Calculated properties

Within HSE06+D3, Sb2Te3 (space group Pnma, no. 62) is found to have a computed VBM–CBM gap of 0.63 eV. In experiments on Sb2Te3 (phase not stated), the band gap is 0.3 eV (approximate value, p-type).
Y2Se3 (space group C2/m, no. 12) was studied in G0W0 with spin-orbit coupling, where its computed VBM–CBM gap equals 2.46 eV.
K2Ba2ZrTiTa2O12 (space group R-3m, no. 166) was studied in DD-RSH-CAM with spin-orbit coupling, where its computed VBM–CBM gap equals 4.61 eV.
Nb3Sn2C2 (space group R-3m, no. 166) was studied in r2SCAN, where its computed VBM–CBM gap equals 0.00 eV.
Within r2SCAN, SrAu2SiS4 (space group I222, no. 23) is found to have a computed VBM–CBM gap of 1.34 eV.
Within r2SCANh, γ-Ge3N4 (space group Fd-3m, no. 227) is found to have a computed VBM–CBM gap of 3.43 eV.
Lu2Mo3O12 (space group C2/c, no. 15) was studied in HSE06, where its computed VBM–CBM gap equals 4.54 eV.
K3AgSn3Se8 (space group P4/nbm, no. 125) was studied in G0W0 with spin-orbit coupling, where its computed VBM–CBM gap equals 2.32 eV. In the lab, it shows a band gap of 1.8 eV.
Within HSE06, CeSc3In4(BO3)8 (space group R-3, no. 148) is found to have a computed VBM–CBM gap of 3.39 eV.
Sc2Ti2O7 (space group C2/m, no. 12) was studied in HSE06, where its computed VBM–CBM gap equals 5.51 eV.
V2W2O11 (space group P-1, no. 2) was studied in DD-r2SCANH with spin-orbit coupling, where its computed VBM–CBM gap equals 2.74 eV.
Within r2SCAN+rVV10, CsGe6Nb24Te24 (space group P2/m, no. 10) is found to have a computed VBM–CBM gap of 0.00 eV.
Within HSE06, AlCrO3 (space group R-3) is found to have a computed VBM–CBM gap of 5.32 eV.
Within HSE06, Rb3BAs2 (space group C2/c, no. 15) is found to have a computed VBM–CBM gap of 1.90 eV.
Within r2SCAN, Ni4Ga3Ge4 (space group R3m, no. 160) is found to have a computed VBM–CBM gap of 0.00 eV.
YHf5Zr10O29F (space group P1) was studied in DD-r2SCANH with spin-orbit coupling, where its computed VBM–CBM gap equals 2.21 eV.